Calculated properties

Crystal & Symmetry & System & measured & Theory & Remark & Result \\
\hline
zincblende beryllium telluride & - & +2.25% shear strain between [110] and [001] & BeTe (F-43m): highest zone-centre phonon = 461 cm⁻¹ (film, Raman scattering) & DFT-PBEsol & without LO-TO splitting & top optical phonon 478 cm⁻¹ \\
orthorhombic Bi2GeO5 & Cmc21 & +0.75% biaxial strain in the (100) plane & Bi2GeO5 (orthorhombic, Cmc21): optical gap = 3.35 eV (powder, nanostructure, from absorption edge near 370 nm, nanosheet microflowers, UV-vis diffuse reflectance) & hybrid DFT (HSE06) & - & calculated band gap 3.7 eV \\
Mg2AgInTe4 & I-42m & - & - & hybrid DFT (HSE06) & - & calculated smallest direct gap 2.024 eV; hole mass (harmonic mean over directions) 0.325 m_e \\
orthorhombic Ag2FeSiS4 & Fmm2 & - & - & rev-vdW-DF2 & - & calculated band gap 0.2 eV \\
calcite-type gallium borate & - & - & - & HSE06@PBE & - & calculated smallest direct gap 6.041 eV \\
tetragonal Mg2ZnY2Mn & I4mm & - & - & PET-OMat-S (machine-learned potential) & - & highest zone-centre vibration of the computed cell 282.1 cm⁻¹ \\
tetragonal TiZrZn2 & P4/mmm & - & - & optB86b-vdW & - & volume 17 Å³ per atom \\
tetragonal LaEu3Fe4C4 & I4mm & - & - & DFT-PBEsol & - & net moment 1.8 μB per atom \\
cubic copper(I) oxide & Pn-3m & +1.5% shear strain between [110] and [001] & - & DFT-PBEsol & - & lowest optical phonon at the zone centre (negative if imaginary) 67.13 cm⁻¹ \\
rhombohedral KF2 & R-3m & - & - & DFT-PBEsol & doubtful & static permittivity 7 \\
SrIn2O4 & Pnma & -1% biaxial strain in the (010) plane & - & DFT (r2SCAN) & - & longest distance from In to its first shell of neighbours 2.249 Å; strain normal to the (010) plane 0.663 % \\
tetragonal diiron boride & - & - & - & MACE-MPA-0 (machine-learned potential) & - & lowest optical phonon at the zone centre (negative if imaginary) 67.28 cm⁻¹ \\